crystal  symmetry  case  theory  volume per atom [A^3/atom]  experiment
face-centered cubic Al  -  fcc (A1) input geometry  PBE  16.4  volume = 16.60 Å³/atom (diffraction)
ordered Ga0.25Al0.75N  Cm, monoclinic  +1% (001) biaxial strain  PBEsol  10.8  -
ordered WGe0.25Si1.75  Amm2, orthorhombic  at a pressure of 4 GPa  r2SCAN  13.4  -
TaNb2Ru9  P-3m1, trigonal  -  PET-OMat-S (machine-learned potential)  14.8  -
ordered ZnSe0.5Te0.5  Pm, monoclinic  -  Stillinger-Weber (force field)  25.6  -
Ga5AlSb6  C222, orthorhombic  -4.5% (001) biaxial strain  PBE  28.5  -
InGa5P3As3  Pm  -  GFN1-xTB (tight binding)  23.4  -
SrPb2V6O18  R3m  -  PBE+U  13.9  -
Mo3ReS8  P-6m2, hexagonal  -1.5% [1-100] uniaxial strain  PBE+D3(BJ)  17.0  -
Hf3V2N5  R-3m, rhombohedral  -  MACE-MPA-0 (machine-learned potential)  10.6  -
A-type Y2O3  P-3m1, trigonal  -  LDA  12.8  Y2O3 (Ia-3): volume = 14.89 Å³/atom (diffraction)
ordered Al0.25In0.75P  Cm, monoclinic  -  r2SCAN  24.3  -